Simulation summary

compound, symmetry, case, method, remark, result, observed
V7Mo2, C2/m, +2.25% (100) biaxial strain, PBEsol, -, density of electronic states g(E) within roughly 0.2 eV on either side of the Fermi level 1.329 states/eV per atom; strain energy E_s 13.47 meV atom⁻¹; average in-plane stress (tensile positive) 7.032 GPa, -
Co3Ni3Ge2Si4, Pm, -, PBEsol, "doubtful: the average over energy may be far from the value at the Fermi level itself, and can even change the other way", density of electronic states g(E) within roughly 0.4 eV on either side of the Fermi level 0.543 states/eV per atom, -
rock-salt TaC, -, -2.4% (111) biaxial strain, MS-B86bl, -, density of electronic states g(E) within roughly 0.2 eV on either side of the Fermi level 0.290 states/eV per atom; mean carrier speed at the Fermi energy 10.11 10⁵ m/s; strain energy E_s 27.32 meV atom⁻¹; average in-plane stress (tensile positive) -16.89 GPa, -
Ti3Ag, Pm-3m, -, BLYP, -, E_f 0.09 eV per atom, -
In7As5Sb2, R3m, -, PET-OMAD-S+D3(BJ) (machine-learned potential), -, bulk modulus B_0 55 GPa, -
Ge2Bi2S2Te3, R3m, -1.6% (0001) biaxial strain, r2SCAN+rVV10, -, strain energy E_s 4.117 meV atom⁻¹; average in-plane stress (tensile positive) -1.450 GPa, -
Au2HgSiSeTe3, P1, on the lattice of Ag2HgSiSeTe3, PBEsol, -, average distance from each atom to its closest neighbor 2.541 Å; average distance from the Au site to the atoms in its nearest-neighbour shell 2.758 Å, -
Hf2S2SeTe, Pm, -, r2SCAN+rVV10, -, average volume per atom 25.4 Å3/atom, -
Ge9C, I-4, -, M06-2X, -, theoretical direct band gap 3.700 eV, -
Li9NS3, Pm-3m, -, r²SCAN, -, theoretical direct band gap 2.913 eV, -
NiAs-type AlAs, P63/mmc, +2% biaxial strain in the (0001) plane, GFN1-xTB (tight binding), doubtful: it relaxed to a cell whose proportions differ from the given one's by over 8%, average volume per atom 17.2 Å3/atom, unstrained AlAs (F-43m): volume = 22.67 Å³/atom (diffraction)
C4H4O2, P21, at 1.5 gigapascals, SOGGA11, -, theoretical direct band gap 3.684 eV, -
GaBN2, P3m1, -2% (0001) biaxial strain, MVS, -, theoretical energy band gap 3.64 eV, -
Mg3La4Sn, R-3m, -, SCAN, doubtful: it includes the strain energy of another functional's geometry, E_f -0.34 eV per atom, -
Cs2SiF2Br2Cl2, Fmmm, -, HSE06, -, theoretical direct band gap 5.187 eV, -
V5Ru3, P4/mmm, -, r²SCAN, -, ρ 8.752 g/cm3; average distance from each atom to its closest neighbor 2.571 Å; unit-cell edge length a 2.964 Å; unit-cell edge length c 12.05 Å; average distance from the V site to the atoms in its nearest-neighbour shell 2.727 Å, -
Ni6SiGe, P4/mmm, -1% uniaxial deformation along [100], OFR2, -, average volume per atom 10.6 Å3/atom, -
Cd2Pb3SnS6, P3m1, with the lattice vectors of Mg2Pb3SnS6, LDA, -, theoretical energy band gap 0.15 eV, -
MgMnW2O8, P2, ↑↑ spin arrangement, PBEsol, -, theoretical energy band gap 0.90 eV, -
Ti2NbMoSe8, Cm, -, HSE06, doubtful: it includes the strain energy of another functional's geometry, E_f -0.96 eV per atom, -
C28H12F4N4O2S2, P-1, at 3 gigapascals, HSE06+D3, -, theoretical energy band gap 0.78 eV, -
W4Te7S, Pm, -0.75% (001) biaxial strain, r2SCAN+D3(BJ), -, theoretical energy band gap 0.00 eV, -
La3Au2Sn4, C2/m, -, PBEsol, -, bulk modulus B_0 68 GPa, -
HfV2N, Cmmm, -, BLYP, -, density of electronic states g(E) within roughly 0.2 eV on either side of the Fermi level 1.124 states/eV per atom; mean carrier speed at the Fermi energy 1.902 10⁵ m/s, -
Ba2UCu2S5, C2/m, -, PET-OMat-S+D3(BJ) (machine-learned potential), -, E_f -1.49 eV per atom, -
GaInO3, P2/m, -, HSE06, -, theoretical direct band gap 2.308 eV, "GaInO3 (β-Ga2O3 type, C2/m): band gap = 3.3 eV (approximate)"
Ir8Te5S7, P1, -1.2% (001) biaxial strain, PET-MAD-S 1.6 (machine-learned potential), -, average volume per atom 18.6 Å3/atom, -
C14H12Cl6Si2, P-1, +1% (001) biaxial strain, HSE06+D3, -, average volume per atom 13.8 Å3/atom, "unstrained C14H12Cl6Si2 (P-1): volume = 13.78 Å³/atom (293 K, diffraction)"
SrCaPd2Al4Si2, C2, -, r²SCAN, -, average volume per atom 19.1 Å3/atom, -
HgZn5S5Se, P3m1, -, PBEsol, -, Debye temperature derived from elastic moduli 286.1 K, -
EuIr2SiGe, P4/nmm, -, PBE+U, -, average volume per atom 18.4 Å3/atom, -
Cd3Hg3S4Te2, P3m1, -, MACE-MPA-0 (machine-learned potential), -, lowest ω_opt(Γ) (< 0 if imaginary) 16.94 1/cm, -